First-principles data

* RbSrI3 [Pnma]: PBE calculated direct band gap 3.473 eV
* ordered AlSe0.5S0.5 [P3m1, no. 156]: PBE+D3(BJ) calculated direct band gap 2.401 eV
* Si2GeO6 [C222], +2% biaxial strain in the (100) plane, other dimensions held: LDA calculated direct band gap 4.249 eV
* LiF: HSE06 calculated direct band gap 11.01 eV; vs expt.: optical gap = 12.61 eV (at an unstated temperature)
* SiGe2N4 [P21/m]: HSE06 calculated direct band gap 4.577 eV
* LiBO2 [I-42d, no. 122], -0.5% [001] uniaxial strain: PBE+D3(BJ) calculated direct band gap 7.510 eV; vs expt.: unstrained LiBO2 (P21/c): optical gap = 7.56 eV (vacuum-UV transmission cutoff)
* wurtzite BP: revPBE+D3(BJ) calculated direct band gap 2.741 eV; vs expt.: BP (F-43m): smallest direct gap = 4.25 eV (film, photo- and electroreflectance)
* ScInAl2N4 [P2/m], +1.2% shear strain between [001] and [010]: WC calculated direct band gap 1.898 eV
* Li2Sr6SbAsO12 [R-3]: PBEsol calculated direct band gap 3.471 eV
* LaYAl2O6 [I-42m], at 1.5 GPa: HSEsol calculated direct band gap 5.089 eV
* ScNbO4 [Cmmm, no. 65]: PBEsol calculated direct band gap 2.206 eV; vs expt.: ScNbO4 (monoclinic wolframite-type, P2/c): band gap = 4.8 eV (powder, UV-vis diffuse reflectance)
* akimotoite (MgSiO3): PBEsol calculated direct band gap 6.139 eV; vs expt.: MgSiO3 (enstatite, Pbca): band gap = 8.8 eV (300 K, normal-incidence specular reflectance)
* Hf3ZrO8 [Pmm2], +3% uniaxial strain along [010]: PBE calculated direct band gap 4.363 eV
* GaAlBN3 [Cm, no. 8]: r2SCAN+D3(BJ) calculated direct band gap 2.796 eV
* marcasite-type OsP2 [Pnnm], +0.8% uniaxial strain along [010]: HSE03 calculated direct band gap 1.754 eV
* InAlO3 [I4/mcm, no. 140]: HSE06@PBE calculated direct band gap 2.108 eV
* Ba2In2O5 [Ima2, no. 46], -2.25% [100] uniaxial strain: HSE06@PBE calculated direct band gap 2.349 eV; vs expt.: Ba2In2O5 (Ima2): optical gap = 2.94 eV (at an unstated temperature, by diffuse reflectance spectroscopy, on a polycrystal)
* ScInN2 [R-3m]: LDA calculated direct band gap 2.279 eV
* HgPbSTe [R3m, no. 160], P = 2 GPa: r2SCAN+D3(BJ) calculated direct band gap 0.545 eV
* Ba2BiTaO6 [Pmm2, no. 25]: rVV10 calculated direct band gap 2.283 eV; vs expt.: Ba2BiTaO6 (R-3): band gap = 3.2 eV (film, 40 nm, optical absorption)
* Bi2MoO6 [Cmce]: HSE06@PBE calculated direct band gap 1.216 eV
* ordered Cd0.25Mg0.5Zn0.25S0.75Se0.25 [Cm, no. 8], biaxially strained by -2.4% in the (001) plane: GLLB-SC calculated direct band gap 3.814 eV
* RbH2PO3Te [Cm, no. 8], keeping the KH2PO3Te lattice: r2SCAN calculated direct band gap 3.635 eV
* ordered BiGaSe0.5S1.5Te, sheet: revPBE calculated direct band gap 0.450 eV
* SiTeO4 [Cmmm, no. 65], P = 15 GPa: PBE (remark: doubtful: the gap is so narrow that the bands may be crossed or inverted) calculated direct band gap 0.771 eV
* ordered GeS0.5Se0.5 [Amm2, no. 38]: r2SCAN+rVV10 calculated direct band gap 0.965 eV; vs expt.: GeS0.5Se0.5 (alloy, Pnma): smallest direct gap = 1.38 eV (polarised absorption and photoreflectance)
* GeZrO4 [Cmmm], +2% uniaxial strain along [010]: PBE0@PBE calculated direct band gap 3.979 eV
* SrSn3O4 [Cm, no. 8], keeping the BaSn3O4 lattice: HSE06@PBE calculated direct band gap 1.361 eV
* Ga2AlP3 [I-4m2, no. 119], keeping the Ga2AlAs3 lattice: PBEsol calculated direct band gap 1.203 eV
* ordered Ba0.5Sr0.5HfO3 [P4/mmm, no. 123], P = 12 GPa: GLLB-SC calculated direct band gap 6.946 eV
* SnZrO3 [Pm-3m, no. 221], relaxed from Pm-3m: PBE calculated direct band gap 1.769 eV
* ordered Zr0.75Hf0.25O2 [R-3m, no. 166], P = 20 GPa: LDA calculated direct band gap 3.851 eV